Calculated properties

Formula	Space group	Case	Method	Remark	Result	measured
Au2Ag2Ga	#63	-	DFT (r2SCAN)	-	D_calc 12.67 g/cc; ⟨dNN⟩ 2.654 Å; a-axis length 4.694 Å; lattice parameter b 13.52 Å; lattice parameter c 5.614 Å; minimum pair distance r_min around Au sites 2.572 Å	-
CaLaGdCu6	#194	-	hybrid DFT (HSE06)	-	calculated VBM–CBM gap 0.00 eV	-
C9H8INO2S	#2	P = 1.5 GPa	rVV10	-	calculated VBM–CBM gap 2.42 eV	-
In4N2AsSb	#115	-	WC	doubtful: it includes the strain energy of another functional's geometry	formation enthalpy 0.19 eV per atom	-
KLaRu2O6	C2/m	-	optB88-vdW	-	magnetic moment per atom 0.40 μB per atom	-
yttrium sulfofluoride	#194	-	SevenNet-0 (machine-learned potential)	-	volume per atom 20.2 Å^3/atom	volume = 19.75 Å³/atom (diffraction)
NbWRuCu5	#25	-	TPSS	-	calculated VBM–CBM gap 0.00 eV	-
Al2PbZrO6	#146	R3 ordering, 100% unlike pairs	SevenNet-l3i5 (machine-learned potential)	-	volume per atom 11.2 Å^3/atom	-
niobium(IV) fluoride	#139	-	hybrid DFT (HSE06)	-	DOS within ~0.2 eV of EF 0.262 states/eV per atom	-
MgHg2S3	#9	+2.4% uniaxial deformation along [010]	MACE-MPA-0 (machine-learned potential)	-	E_strain 2.159 meV atom⁻¹; axial stress under uniaxial loading (tensile positive) 1.124 GPa	-
W2Ta3Ni	#8	same cell size and shape as W2Mo3Ni	DFT (PBEsol)	-	DOS within ~0.2 eV of EF 0.830 states/eV per atom	-
WVS2Te2	#187	spin-unpolarized	DFT (r2SCAN)	doubtful: it includes the strain energy of another functional's geometry	energy relative to the solution obtained from ferromagnetic initial spins 136.3 meV per V atom	-
Pd5Ni4	Immm	+1% uniaxial strain along [100]	DFT (r2SCAN)	-	longest Pd bond length in the first coordination shell 2.776 Å; avg. transverse strain εT -0.365 %	-
Rb2Na2Cu2SbP	#6	-	DFT (PBEsol)	-	a-axis length 5.622 Å; lattice parameter b 5.441 Å; lattice parameter c 7.245 Å; D_calc 3.965 g/cc; ⟨dNN⟩ 2.741 Å; conventional unit cell angle β 110.1 °	-
alpha-tungsten(VI) chloride	-	P = 3 GPa	DD-RSH-CAM	-	calculated VBM–CBM gap 2.89 eV	-
Sn2SiGe2	#160	ε_biax = -1.2% in the (0001) plane	SevenNet-0 (machine-learned potential)	-	volume per atom 27.5 Å^3/atom	-
Zn3STe2	Imm2	-	PET-OMat-S (machine-learned potential)	-	volume per atom 26.1 Å^3/atom	-
HfCoNiSi2	#66	+2.4% equibiaxial strain in (001), other strain components zero	DFT (PBEsol)	-	DOS within ~0.2 eV of EF 0.627 states/eV per atom; E_strain 20.92 meV atom⁻¹; direction-averaged in-plane stress σip (positive for tension) 10.20 GPa	-
ruthenium tetraoxide	#15	ε_biax = -1% in the (001) plane	r²SCAN+D3(BJ)	-	calculated smallest valence-to-conduction band gap at the same k-point 2.644 eV	-
KZnCoH6	#149	P = 10 GPa	WC	-	calculated VBM–CBM gap 0.95 eV	-
Zr2Sn	#129	-	SCAN	doubtful: it includes the strain energy of another functional's geometry	formation enthalpy -0.58 eV per atom	-
PbCdSe2	#156	-	hybrid DFT (HSE06)	-	a-axis length 4.401 Å; lattice parameter c 24.12 Å; D_calc 5.880 g/cc; ⟨dNN⟩ 2.763 Å; d_min(Cd–first shell) 2.653 Å; longest Cd bond length in the first coordination shell 2.737 Å	-
Sn5Se3Te2	R-3m	-	MACE-MPA-0 (machine-learned potential)	-	volume per atom 29.6 Å^3/atom	-
TiMnRh2	#123	-	DFT (PBEsol)	not the ground state	magnetic moment per atom 1.02 μB per atom	-
Rb2PbTe2	#72	ε_biax = -0.75% in the (001) plane	ωB97X	-	calculated smallest valence-to-conduction band gap at the same k-point 5.523 eV	-
FeNi6Ge	P4/mmm	+1.6% uniaxial strain along [001], other dimensions held	DFT (PBEsol)	-	DOS within ~0.2 eV of EF 0.754 states/eV per atom; spin polarization near the Fermi level -41.50 %; largest single-site spin moment (m_max) 2.898 μB; E_MCA (positive: easy axis, negative: easy plane) 0.010 meV atom⁻¹; MAE density (easy axis if positive) 0.148 MJ/m³; orbital magnetic moment of the most magnetic element 0.051 μB	-
TiW4Si3C8	#156	-	DFT (PBEsol)	-	formation enthalpy 0.29 eV per atom	-
Gd2CoAl4Si2	#139	-	DFT (PBEsol)	-	D_calc 5.582 g/cc; ⟨dNN⟩ 2.592 Å; a-axis length 4.069 Å; lattice parameter c 19.32 Å; average Si-site bond length (9 nearest neighbors) 2.838 Å	a = 4.11, c = 19.415 Å (295 K, powder X-ray diffraction)
Zr4NbC4	I4/m	-	hybrid DFT (HSE06)	-	volume per atom 13.9 Å^3/atom	-
cubic LaCuO3	-	-	SevenNet-0 (machine-learned potential)	-	speed of sound (longitudinal, polycrystalline) 6.210 km s⁻¹; transverse sound velocity vt of the polycrystalline aggregate 3.216 km s⁻¹; ΘD (elastic) 473.2 K	-
LiBGeS4	#82	I-4 ordering, 100% unlike pairs	PBEsol+D3(BJ)	-	calculated VBM–CBM gap 2.62 eV	-
Zn7S5SeTe	#160	+0.5% uniaxial deformation along [0001]	DFT (PBEsol)	-	E_strain 0.153 meV atom⁻¹; axial stress under uniaxial loading (tensile positive) 0.568 GPa	-